DFT results

- Sr₂PdH₄ (I4/mmm, No. 139): LDA (VWN) calculated band gap 0.9 eV
- cesium tribromocuprate(II) (CsCuBr₃) (I4/mmm, No. 139), +2.4% strain along the [001] axis, no transverse cell relaxation: DFT (PBEsol) energy relative to the unstrained cell 1.174 meV/atom, uniaxial stress, positive in tension 0.588 GPa
- Rh2NiPtAl4 (Amm2), at 10 GPa: r2SCAN+SOC volume 13 Å³/atom
- TaRuCoNi (Pmmm, No. 47): AM05 volume 13 Å³/atom
- C₆H₆O₄ (P2₁, No. 4), pressurized to 2 GPa: rVV10 calculated band gap 3.1 eV
- CaBi₂SiO₆ (R3, No. 146): DFT-LDA hole mass (harmonic mean over directions) 1.531 m_e
- Pb₂AlNbO₆ (Fm-3m, No. 225), using the Ba₂AlNbO₆ cell parameters: rSCAN (remark: doubtful) mean electron effective mass 0.68 m_e
- CsKCa₂Sb₂ (P4mm, No. 99): HSE06+BSE median energy of the optical transitions 3.337 eV
- Fe₈Pt₆CoPd (P-1, No. 2), pressurized to 15 GPa: CHGNet 0.3.0 (machine-learned potential) volume 12 Å³/atom
- AlGaTe₂ (Cm, No. 8), under biaxial strain of +1.5% in the (001) plane: HSE06+D3 longest distance from Ga to its first shell of neighbours 2.720 Å, strain normal to the (001) plane -0.993 %
- lanthanum scandium oxide (LaScO₃) (P3m1, No. 156): HSE06 hybrid DFT calculated band gap 5.1 eV; vs measured: LaScO3 (Pnma): band gap 6.0 eV (onset of optical conductivity)
- mercury(II) selenide (HgSe) (P3₂21, No. 154), +2.4% [1-100] uniaxial strain: mBJ mean electron effective mass 0.50 m_e; vs measured: unstrained HgSe (F-43m): electron mass 0.03 m_e (density-of-states)
- CaYIr₂Ga (Imm2, No. 44): HISS calculated band gap 0.0 eV
- C₁₈H₁₀S₄ (P-1, No. 2), pressurized to 2 GPa: r2SCAN+D3(BJ) mean electron effective mass 0.99 m_e
- Al₉Ga₃N₂ (P-3m1, No. 164): r2SCAN meta-GGA volume 16 Å³/atom
- ScTa₂Ga₄ (I4/mmm, No. 139): HSEsol volume 17 Å³/atom
- yttrium orthotantalate (YTaO₄) (Cmc2₁, No. 36), +3% [001] uniaxial strain: r2SCAN meta-GGA longest distance from Ta to its first shell of neighbours 2.140 Å, mean transverse strain -0.829 %
- Mg₂TlSbN₄ (Pmn2₁, No. 31), using the Mg₂InSbN₄ cell parameters: HSE06 hybrid DFT calculated band gap 1.9 eV
- KGaBiH (P3m1, No. 156): r2SCAN meta-GGA formation energy -0.3 eV/atom
- FeCoPd₆ (P4/mmm, No. 123), under biaxial strain of -0.75% in the (001) plane: HSE03 calculated band gap 0.0 eV
- AuGaTe₂ (I4/mcm, No. 140): PET-MAD-S 1.6 (machine-learned potential) (remark: doubtful: it relaxed to a cell whose proportions differ from the given one's by over 8%) formation energy 0.0 eV/atom
- CrOF2 (P4/mmm): r2SCAN+SOC (remark: not the ground state) density of states within about 0.2 eV of the Fermi level 0.149 states/eV per atom, largest spin moment on one atom 2.181 μB, largest orbital moment on one atom, in size 0.030 μB
- KHI₂ (R-3m, No. 166): AM05 elastic constant C13 5.67 GPa, elastic constant C33 14.63 GPa, elastic constant C44 1.00 GPa, Poisson's ratio (Hill average) 0.404, longitudinal speed of sound in a polycrystal 1.783 km/s, transverse speed of sound in a polycrystal 0.715 km/s
- NbPt (R-3m, No. 166): PET-OMAD-S (machine-learned potential) formation energy -0.3 eV/atom
- Ni₃Al₅ (C2/m, No. 12): r2SCAN meta-GGA volume 13 Å³/atom
- Ca₂TaO₃ (Immm, No. 71), pressurized to 4 GPa: HSE06 hybrid DFT calculated band gap 0.0 eV
- RbAlS₂ (P4₂/m, No. 84): DFT-LDA volume 34 Å³/atom
- V₂Re₂Mo₃ (C2/m, No. 12): SCAN+rVV10 volume 14 Å³/atom
- AuCuAs₂O₂Se₂ (P-4m2, No. 115): HSE06 hybrid DFT calculated band gap 0.0 eV
- HfZrZn₂Ga₄ (I4/mmm, No. 139), under biaxial strain of +0.5% in the (110) plane: r2SCAN meta-GGA volume 16 Å³/atom
- Nb₇Pt (R-3m, No. 166): DFT (PBEsol) bulk modulus 201 GPa
- Pd₃Sn₄ (R-3m, No. 166): r2SCAN meta-GGA lattice constant a 4.277 Å, lattice constant c 28.10 Å, density 8.885 g/cm³, mean distance to the nearest neighbour 2.719 Å